CaCu2Si2 (I4/mmm)
functional: PBE
magnetic moment per atom: 0.0 μB/atom

V2MnSb3 (P63/mmc)
functional: r2SCAN
magnetic moment per atom: 0.0 μB/atom

YCuAs2 (P4/nmm)
functional: r2SCAN
density: 6.70 g/cc
E_compound − E_competing phases: -23 meV/atom
cohesion energy: 4.37 eV/atom
DOS(EF): 0.21 per eV per atom

CaHfMoO6 (P21212)
functional: r2SCAN+rVV10
theoretical band-gap energy: 3.4 eV

Li7Mn3P5 (C2)
functional: r2SCAN
magnetic moment per atom: 0.9 μB/atom

Na4Fe7O12 (C2)
functional: r2SCAN
theoretical band-gap energy: 0.3 eV

Li3VS4 (Pmn21)
functional: r2SCAN
density: 2.01 g/cc
E_compound − E_competing phases: 11 meV/atom
cohesion energy: 3.90 eV/atom

VSb2O5 (C2/c)
functional: PBE
cell volume per atom: 17 Å^3/atom
experimental value: volume = 14.76 Å³/atom (diffraction)